Computed values

| formula | symmetry | case | method | remark | top zone-centre optical mode [1/cm] | measured |
|---|---|---|---|---|---|---|
| scandium indium nitride ScInN2 | P4/mmm | - | PET-OMAD-S (machine-learned potential) | without LO-TO splitting | 521 | - |
| indium gallium aluminum phosphide InGa3Al2P6 | P-4m2 | -3% biaxial strain in the (110) plane, other dimensions held | PBEsol | without LO-TO splitting | 482 | - |
| orthorhombic tridymite (silica) | C2221 | +2% biaxial strain in the (001) plane | non-SCC DFTB (tight binding) | without LO-TO splitting | 1242 | unstrained SiO2 (rutile (stishovite), P42/mnm): highest zone-centre phonon 967 cm⁻¹ (Raman scattering) |
| gallium arsenide | - | - | PBE | without LO-TO splitting | 252 | highest zone-centre phonon 269.1 cm⁻¹ (polycrystal, 295 K, micro-Raman) |
| zinc oxide | - | - | revPBE+D3(BJ) | without LO-TO splitting | 547 | highest zone-centre phonon 551.7 cm⁻¹ (single crystal, 10 K, inelastic neutron scattering) |
| La2SSe2 | P-6m2 | +2.4% biaxial strain in the (10-10) plane, other dimensions held | PBE | without LO-TO splitting | 285 | - |
| copper tantalum oxide CuTaO3 | Cmcm | - | PBEsol | without LO-TO splitting | 834 | - |
| Ag2SnBr4Cl2 | I4/mmm | - | PBEsol | without LO-TO splitting | 337 | - |
| tungsten trioxide | Pm-3m | -1% uniaxial strain along [110] | PBE | without LO-TO splitting | 566 | - |
| indium aluminum antimonide InAlSb2 | P-4m2 | at 8 GPa | r2SCAN | without LO-TO splitting | 353 | - |
| niobium tungsten sulfide NbWS4 | - | ultrathin sheet, +1.6% biaxial strain in its plane | MACE-MPA-0 (machine-learned potential) | without LO-TO splitting | 377 | - |
| anti-Ruddlesden-Popper Ba4Sb2O | I4/mmm | - | MACE-MPA-0+D3(BJ) (machine-learned potential) | without LO-TO splitting | 183 | - |